rev-vdW-DF2 run on monoclinic TaTe2 [C2/m], under biaxial strain of +3% in the (100) plane finished: mean atomic volume = 27 Å3/atom [experiment: unstrained TaTe2 (C2/m): volume = 26.32 Å³/atom (diffraction)]
r2SCAN+rVV10 run on WF4 [I4/mmm] finished: mean atomic volume = 12 Å3/atom
HSE06 run on FrK2AgAu2Sb2 [C2/m] finished: mean atomic volume = 34 Å3/atom
HSE06 run on Co2Pt3Ni2 [I4mm], uniaxially strained by -1.2% along [110] (remark: doubtful: the cell isn't fully relaxed) finished: mean atomic volume = 14 Å3/atom
r2SCAN run on triclinic Mg2V2O7, uniaxially strained by +0.5% along [010] finished: mean atomic volume = 12 Å3/atom [experiment: unstrained Mg2V2O7 (P-1): volume = 12.13 Å³/atom (diffraction)]
r2SCAN run on Ti3Nb2Cr2 [C2/m] finished: mean atomic volume = 16 Å3/atom
PET-OMAD-S (machine-learned potential) run on BaCaMg2Bi4 [Imma] finished: mean atomic volume = 31 Å3/atom
HSE06 run on TlPbGeO3F [P-6m2] finished: mean atomic volume = 20 Å3/atom
PBEsol run on SnGeS4 [P-42c] finished: mean atomic volume = 25 Å3/atom
HSE06 run on Rb4TeSSe4 [Cm], +1.6% biaxial strain in the (100) plane finished: mean atomic volume = 37 Å3/atom
LDA run on PbTe [Pm-3m], at 1.5 GPa finished: mean atomic volume = 28 Å3/atom [experiment: PbTe (Fm-3m) at ambient pressure: volume = 33.73 Å³/atom (diffraction)]
SevenNet-0 (machine-learned potential) run on NbCo3Si2 [P4/mmm] finished: mean atomic volume = 12 Å3/atom
PET-OMAD-S (machine-learned potential) run on In2Ga5P5Sb2 [R3m], under 1.5 GPa pressure finished: mean atomic volume = 23 Å3/atom
PBEsol run on A15 Nb3Ge [Pm-3n], under biaxial strain of -0.5% in the (111) plane finished: mean atomic volume = 17 Å3/atom [experiment: unstrained Nb3Ge (Pm-3n): volume = 17.25 Å³/atom (diffraction)]
r2SCAN run on Ti2TaAl3 [Cmmm], uniaxially strained by -3.6% along [100] finished: mean atomic volume = 16 Å3/atom
LDA run on Au2Pt7 [P-31m] finished: mean atomic volume = 15 Å3/atom